First-principles data

Within DFT (r2SCAN), the (114) surface plane of tetragonal ScPt$_{2}$In$_{7}$ in I4/mmm, No. 139 is found to have a surface energy per unit area of 0.92 J/m2.
The (111) surface plane of monoclinic Sn$_{2}$OI$_{2}$ in C2/m, No. 12 was studied in HSE06, as a correction to r2SCAN, where its E$_{vac}$ − E$_{C}$ (HSE06) equals 3.44 eV and its ionization energy of the lowest-energy surface (HSE06) equals 5.51 eV.
stannite CuZn2GaSe4 in I-42m was studied in hybrid DFT (HSE06), where its calculated energy band gap equals 1.76 eV.
The (11$\bar{2}$0) surface plane of hexagonal Gd$_{3}$Pd$_{2}$In$_{3}$ in P$\bar{6}$2m, No. 189 was studied in DFT (r2SCAN), where its surface energy per unit area equals 1.15 J/m2.
monoclinic Ca$_{3}$Mg$_{7}$Pt$_{4}$ in C2/m, No. 12 was studied in DFT (r2SCAN), where its rigidity modulus equals 27 GPa and its Young modulus equals 70 GPa.
The (010) surface plane of alpha-strontium metatantalate was studied in r2SCAN+rVV10, where its surface energy per unit area equals 1.26 J/m2.
A single tantalum impurity atom in cubic Co$_{7}$Pt in Fm$\bar{3}$m, No. 225 was studied in DFT (r2SCAN), where its E$_{sol}$(Ta) equals -0.16 eV, its enthalpy of dissolution per Ta atom at saturation equals 1.51 eV and its ΔV$_{rel}$(Ta) equals 5.9 Å3.
MnHf14ZrO32 in P1 was studied in DFT (r2SCAN), where its V/N equals 11.4 A^3/atom.
Within r2SCAN+rVV10, Ca5Sn2As6 in Pbam is found to have a mass density of 4.46 g cm⁻³, a decomposition energy ΔE$_{d}$ (compound minus competing phases) of -16 meV/atom and a cohesive energy per atom of 3.85 eV/atom.
Ag16In7GaAl8Se32 in I-4 was studied in HSEsol, where its formation enthalpy equals -0.64 eV/atom.
Within hybrid DFT (HSE06), monoclinic YAgW$_{2}$O$_{8}$ in C2/m, No. 12 is found to have a calculated energy band gap of 4.50 eV.
When SnO2 (P42/mnm) is measured, the band gap is 3.6 eV (bulk). When SnO2 (phase not stated) is measured, the density is 6950 kg/m³, or 6.95 g/cm³ (tetragonal). trigonal SnO$_{2}$ (stannic oxide) in P3$_{2}$21, No. 154 was studied in HSEsol, where its calculated smallest valence-to-conduction band separation at the same k-point equals 3.64 eV, its mass density equals 4.86 g cm⁻³ and its decomposition energy ΔE$_{d}$ (compound minus competing phases) equals 422 meV/atom.
tetragonal Fe$_{8}$Al in I4/mmm, No. 139 was studied in DFT (r2SCAN), where its mass density equals 7.34 g cm⁻³, its decomposition energy ΔE$_{d}$ (compound minus competing phases) equals 28 meV/atom, its cohesive energy per atom equals 4.61 eV/atom and its total DOS at the Fermi energy equals 0.62 per eV per atom.
usovite (Ba$_{2}$CaMgAl$_{2}$F$_{14}$) was studied in DFT (r2SCAN), where its rigidity modulus equals 35 GPa and its Young modulus equals 90 GPa.
Within DFT (r2SCAN), monoclinic Na$_{4}$Sc$_{3}$InSi$_{8}$O$_{24}$ in P2, No. 3 is found to have a formation enthalpy of -3.03 eV/atom.
hexagonal Ba$_{3}$LaIr$_{2}$O$_{9}$ in P6$_{3}$/mmc, No. 194 was studied in DFT (r2SCAN), where its formation enthalpy equals -2.31 eV/atom.
The (010) surface plane of orthorhombic Sc$_{2}$Pt$_{3}$Si$_{5}$ in Cmc2$_{1}$, No. 36 was studied in DFT (r2SCAN), where its surface energy per unit area equals 1.08 J/m2.
Within G0W0 from r2SCAN, orthorhombic In$_{2}$SnO$_{5}$ in Cmcm, No. 63 is found to have a calculated minimum direct gap minus fundamental gap from G0W0, excluding exciton binding of 0.13 eV.
monoclinic Hf$_{2}$CuP in P2$_{1}$/m, No. 11 was studied in DFT (r2SCAN), where its rigidity modulus equals 102 GPa and its Young modulus equals 254 GPa.
monoclinic Ga$_{2}$Ge$_{2}$O$_{7}$ in P2$_{1}$/c, No. 14 was studied in hybrid DFT (HSE06), where its calculated smallest valence-to-conduction band separation at the same k-point equals 4.52 eV.
δ-tantalum oxynitride was studied in r2SCAN+rVV10, where its net spin moment equals 0.00 μB/atom.
tetragonal zinc orthotitanate was studied in NEVPT2, where its Ni(II) ³T2 crystal-field band energy equals 1.171 eV, its position of the ³A_2(³F) → ³T_1(³F) band of Ni²⁺ equals 1.97 eV and its Ni(II) ³T1(P) d–d band energy equals 3.53 eV.
rhombohedral Sr$_{2}$PoO in R$\bar{3}$m, No. 166 was studied in DFT (r2SCAN), where its net spin moment equals 0.00 μB/atom.
Within hybrid DFT (HSE06), monoclinic Pd$_{8}$Ge$_{2}$Te in C2/m, No. 12 is found to have a calculated energy band gap of 0.00 eV.
Ti5Nb3 in Pmm2 was studied in DFT (r2SCAN), where its formation enthalpy equals 0.05 eV/atom.
Within r2SCAN+rVV10, tetragonal Zn$_{4}$BeS$_{5}$ in I$\bar{4}$m2, No. 119 is found to have a V/N of 18.3 A^3/atom.
In the lab, In4SnSe4 (Pa-3) shows a band gap of 1.6 eV (powder, diffuse reflectance UV-visible spectroscopy). cubic In$_{4}$SnSe$_{4}$ in Pa$\bar{3}$, No. 205 was studied in HSE06+D3, where its calculated energy band gap equals 1.86 eV.
Within HSE06, as a correction to r2SCAN+rVV10, the (100) surface plane of orthorhombic SrSnO$_{2}$ in Pmmn, No. 59 (atoms: as cut) is found to have an E$_{vac}$ − E$_{VBM}$ (HSE06) of 4.86 eV and an E$_{vac}$ − E$_{C}$ (HSE06) of 3.06 eV.
Within DFT (r2SCAN), the (001) surface plane of lapieite (CuNiSbS$_{3}$) (no spin) is found to have an ionization potential (IP) of 5.16 eV.
The (001) surface plane of monoclinic Ti$_{2}$W in C2/m, No. 12 was studied in DFT (r2SCAN) (remark: on (001), next to Ti), where its r2SCAN E$_{act}$ for H$_{2}$O_ads dissociation equals 0.15 eV and its H$_{2}$O dissociation TS energy (r2SCAN) equals -0.853 eV.
Within r2SCAN+rVV10, tetragonal LiTcSn$_{4}$ in I4/mcm, No. 140 is found to have a formation enthalpy of -0.14 eV/atom.
Within r2SCAN+rVV10, monoclinic Ba$_{3}$CuZn$_{3}$ in C2/m, No. 12 is found to have a net spin moment of 0.00 μB/atom.